1. hexagonal TlHgAc [P63/mmc]: r²SCAN+rVV10 bulk elastic modulus 54 GPa
2. monoclinic Co4Y3 [C2/m]: r²SCAN largest local moment 1.84 μB, μ_0M_s 0.00 T, absolute spin polarisation at the Fermi level 0.00 %, energy of the lowest non-ferromagnetic order relative to the ferromagnetic state -10 meV per magnetic atom
3. NaSbI4 [P2/c]: r²SCAN+rVV10 ΔE_f -0.73 eV atom⁻¹
4. LuZnSn [P63mc]: r²SCAN net magnetic moment μ 0.00 μ_B/atom
5. monoclinic Ga2Cu2Te3Se [C2]: HSE06 computed energy gap 1.32 eV
6. monoclinic (CH8N5)(C4N5) [P21]: r²SCAN optical permittivity ε_opt 2.53, min ω_opt(Γ) 25 cm⁻¹, highest Γ-point phonon frequency including LO–TO splitting 3647 cm⁻¹, average frequency of the IR-active modes 102 cm⁻¹
7. hexagonal InScO3 [P63cm], temperature: 300, mass of: In, mass: 69.7: Boltzmann equation in r²SCAN, with In's mass set to 69.7 orientation-averaged phonon thermal conductivity at 300 K from the Boltzmann transport equation using r²SCAN and a modified mass for one element 2.69 W/m-K, maximum directional κ_L at 300 K from the r2SCAN phonon Boltzmann transport equation with one element's mass modified 3.71 W/m-K, lattice thermal conductivity along the least conductive direction at 300 K (BTE, r2SCAN, one element's atomic mass modified) 2.18 W/m-K, ratio of maximum to minimum directional lattice thermal conductivity at 300 K from the Boltzmann transport equation with r2SCAN and an altered atomic mass for one element 1.70, κ_lat (avg., isotopically pure, 300 K, r2SCAN-BTE, mass of one element modified) 2.70 W/m-K, mean phonon Γ/ω at 300 K (r2SCAN BTE, atomic mass of one species altered) 5.00 %
8. β-GaS [P63/mmc]: r²SCAN+D4 average volume per atom 21.6 Å^3/atom; vs experimental value: volume 21.57 Å³/atom (diffraction)
9. orthorhombic SnGd2Se5 [Pbam]: r²SCAN+rVV10 shear elastic modulus 39 GPa, E-modulus 98 GPa
10. orthorhombic Cd2MgSe3 [Imm2]: HSE06 computed energy gap 2.12 eV
11. Sr2SiS4 [P21], (10-1) surface: r²SCAN E_vac − E_VBM 4.82 eV
12. ilmenite-type ZnSnO3 [R-3]: HSE06 κ_ph(300 K) along a from HSE06 Boltzmann transport calculations 7.18 W/m-K, HSE06 phonon thermal conductivity in the b direction at 300 K from Boltzmann transport theory 7.18 W/m-K, HSE06 lattice thermal conductivity κ_lat in the c direction at 300 K from the phonon Boltzmann equation 4.96 W/m-K, phonon mean free path at 50% cumulative lattice thermal conductivity at 300 K (BTE, HSE06) 37.9 nm, directionally averaged lattice thermal conductivity κ_L of the isotopically pure crystal at 300 K from the HSE06 phonon BTE 6.51 W/m-K, 4-phonon scattering normalised by total scattering for heat-transporting modes at 300 K (phonon Boltzmann equation, HSE06 hybrid DFT) 13.8 %
13. orthorhombic PtHf3C [Cmcm]: r²SCAN bulk elastic modulus 182 GPa
14. 8H-ZnS: Boltzmann equation in the hybrid HSE06 proportion of lattice thermal conductivity due to interband phonon tunnelling at 300 K (Boltzmann transport, HSE06) 1.35 %, lattice thermal conductivity anisotropy ratio κ_max/κ_min at 300 K (BTE, HSE06) 1.35, phonon thermal conductivity κ_ph at 300 K in the direction of poorest heat conduction, calculated with HSE06 23.3 W/m-K, HSE06-BTE average phonon linewidth normalized by frequency at 300 K 1.93 %
15. HgGeSe [P21/m], (110) surface: r²SCAN+rVV10 workfunction 4.08 eV
16. monoclinic Cs2SiB4O9 [C2]: r²SCAN, of the electrons alone, at long wavelengths n_max − n_min 0.022, refractive index 1.574